[PBEsol] La6Ge2AsTe3 in P-1: D(E) averaged from about 0.4 eV below to about 0.4 eV above E_F = 0.303 states/eV per atom
[v2-sregTM] ScZr9Al2 in P4/mmm: D(E) averaged from about 0.4 eV below to about 0.4 eV above E_F = 1.108 states/eV per atom
[r2SCAN] MgIn2 in C2/c, Cu atom occupying a Mg lattice site (Cu_Mg), site fraction 1/8 (remark: doubtful: this method may have relaxed the cell to another structure than the given one): D(E) averaged from about 0.4 eV below to about 0.4 eV above E_F = 0.376 states/eV per atom
[PBEsol] Ti8CN4 in P-4m2: D(E) averaged from about 0.4 eV below to about 0.4 eV above E_F = 0.524 states/eV per atom
[r2SCAN+rVV10] palladium monotelluride in R-3m: D(E) averaged from about 0.4 eV below to about 0.4 eV above E_F = 0.489 states/eV per atom
[r2SCAN] Zr6RhAl2 in P-62m, Hg substituting for Al, 1 in 6: D(E) averaged from about 0.4 eV below to about 0.4 eV above E_F = 1.008 states/eV per atom
[BEEF-vdW] MgRhPdZn in F-43m, In atom occupying a Mg lattice site (In_Mg), site fraction 1/8 (remark: doubtful): D(E) averaged from about 0.4 eV below to about 0.4 eV above E_F = 0.267 states/eV per atom
[HSE06] RhZn2Ga in P4/mmm, neutral Rh antisite on the Zn site (Rh_Zn), supercell of 32 atoms: D(E) averaged from about 0.4 eV below to about 0.4 eV above E_F = 0.274 states/eV per atom
[r2SCAN+D4] Ga12Al6O2N13As3 in P31m, dopant pair: middle: D(E) averaged from about 0.4 eV below to about 0.4 eV above E_F = 0.099 states/eV per atom
[PBEsol] Hf2NbAl in Cmcm, neutral H interstitial defect (H_i), supercell of 32 atoms: D(E) averaged from about 0.4 eV below to about 0.4 eV above E_F = 0.901 states/eV per atom
[LDA] Ru7Co3 in P-6m2, Mn atom occupying a Co lattice site (Mn_Co) (site 1 of 2), 16.7% Mn-doped: D(E) averaged from about 0.4 eV below to about 0.4 eV above E_F = 1.057 states/eV per atom, degree of spin polarisation around E_F = -1.92 %, largest on-site spin moment = 0.961 Bohr magnetons
[r2SCAN+D3(BJ)] Ti8C5 in R-3m, S atom occupying a C lattice site (S_C) (site 3 of 3), site fraction 1/10 (remark: doubtful: the average over energy may be far from the value at the Fermi level itself, and can even change the other way): D(E) averaged from about 0.4 eV below to about 0.4 eV above E_F = 0.473 states/eV per atom
[optB88-vdW] Nb3CrAl2C2 in P3m1, neutral Al antisite on the Nb site (Al_Nb) (site 3 of 3), supercell of 32 atoms: D(E) averaged from about 0.4 eV below to about 0.4 eV above E_F = 0.491 states/eV per atom
[r2SCAN+rVV10] Ti3Mo2Ni in P4/mmm, neutral Ti vacancy (8-fold site), 24-atom cell: D(E) averaged from about 0.4 eV below to about 0.4 eV above E_F = 1.061 states/eV per atom
[HSE06] ZrB2 in P-3m1, Na substituting for Zr, 1 in 18: D(E) averaged from about 0.4 eV below to about 0.4 eV above E_F = 0.087 states/eV per atom
[r2SCAN] LaCo in P6_3/mmc: D(E) averaged from about 0.4 eV below to about 0.4 eV above E_F = 0.600 states/eV per atom, degree of spin polarisation around E_F = 11.38 %, largest on-site spin moment = 1.063 Bohr magnetons
[PBEsol] Ca3Ga5 in P2_1/m, Ge atom occupying a Ga lattice site (Ge_Ga) (site 1 of 3), site fraction 1/20: D(E) averaged from about 0.4 eV below to about 0.4 eV above E_F = 0.329 states/eV per atom
[LDA] PtPd4Ni4 in I4/mmm, neutral O interstitial, 27-atom cell: D(E) averaged from about 0.4 eV below to about 0.4 eV above E_F = 1.540 states/eV per atom, degree of spin polarisation around E_F = -47.88 %, total magnetization of the cell = 13.83 Bohr magnetons, largest on-site spin moment = 0.788 Bohr magnetons
[HSE12s] MoPt2-type WPt2: D(E) averaged from about 0.4 eV below to about 0.4 eV above E_F = 0.412 states/eV per atom
[r2SCAN+D3(BJ)-ATM+SOC] Ta2WCN2 in P1: D(E) averaged from about 0.4 eV below to about 0.4 eV above E_F = 0.144 states/eV per atom
[BEEF-vdW] Y2NbIr4Si3 in P-4m2, As atom occupying a Si lattice site (As_Si) (5-fold site), site fraction 1/12: D(E) averaged from about 0.4 eV below to about 0.4 eV above E_F = 0.581 states/eV per atom
[LDA] CrAu4 in I4/m: D(E) averaged from about 0.4 eV below to about 0.4 eV above E_F = 0.668 states/eV per atom, degree of spin polarisation around E_F = 50.11 %, largest on-site spin moment = 3.399 Bohr magnetons [measured: ordered moment = 3.2 μB (Au4X structure, for Cr, literature magnetic measurement)]
[HSE06] MgSn2 in R32, Zn atom occupying a Mg lattice site (Zn_Mg), site fraction 1/8 (remark: doubtful): D(E) averaged from about 0.4 eV below to about 0.4 eV above E_F = 0.373 states/eV per atom
[HSE06] Ba2CaAu3Sn4 in P-4m2: D(E) averaged from about 0.4 eV below to about 0.4 eV above E_F = 0.412 states/eV per atom